{"formula": "Sr2TiNbO6", "sg": "I4/m", "case": "+2% uniaxial strain along [110]", "xc": "MACE-MPA-0 (machine-learned potential)", "V/N [Å³/atom]": 13.0}
{"formula": "ordered Cd0.25Hg0.25Zn0.5Se", "sg": "No. 156", "case": "at 2 GPa", "xc": "PBEsol", "V/N [Å³/atom]": 24.5}
{"formula": "Co2AlSi", "sg": "No. 123", "xc": "PBEsol", "V/N [Å³/atom]": 10.8}
{"formula": "B20 cobalt monosilicide", "sg": "No. 198", "xc": "HISS", "V/N [Å³/atom]": 10.1}
{"formula": "cubic zirconium trialuminide", "case": "at 12 GPa", "experiment": "ZrAl3 (I4/mmm) at ambient pressure: volume 17.26 Å³/atom (diffraction)", "xc": "r2SCAN", "V/N [Å³/atom]": 15.6}
{"formula": "Li2O (dilithium oxide)", "sg": "No. 225", "case": "+1.5% uniaxial strain along [001]", "experiment": "unstrained Li2O (Fm-3m): volume 8.22 Å³/atom (diffraction)", "xc": "PBEsol", "V/N [Å³/atom]": 8.1}
{"formula": "Al4CN2O", "sg": "No. 121", "xc": "PET-OMAD-S (machine-learned potential)", "V/N [Å³/atom]": 10.9}
{"formula": "WGaAl2", "sg": "No. 139", "xc": "LDA", "V/N [Å³/atom]": 14.6}